1. ZnCuBS3 [C2221]: an optimally tuned hybrid (PBE-based, with a spin-orbit correction) computed excess of the least direct gap over the band gap, by the optimally tuned hybrid 0.41 eV
2. In3Pd4Tb [P4/mmm]: DFT-PBE bulk modulus 108 GPa
3. IrRbF7 [P312]: DFT (r2SCAN) volume 16 Å³/atom
4. behierite (tantalum borate): hybrid DFT (HSE06) bulk modulus in HSE06 303 GPa, shear modulus in HSE06 174 GPa, Young's modulus in HSE06 437 GPa
5. PtCdF6 [R-3]: DFT-PBE volume 15 Å³/atom; vs measured: volume = 13.82 Å³/atom (diffraction)
6. TlSbB2O6 [Ama2]: hybrid DFT (HSE06) computed least direct gap 5.08 eV
7. Li2KP [Pmmn]: DFT (r2SCAN) density 1.61 g/cm³, energy above competing phases -14 meV/atom, cohesive energy 2.51 eV/atom
8. MnLuCsS3 [Cmcm]: DFT (r2SCAN) density 4.71 g/cm³, cohesive energy 4.65 eV/atom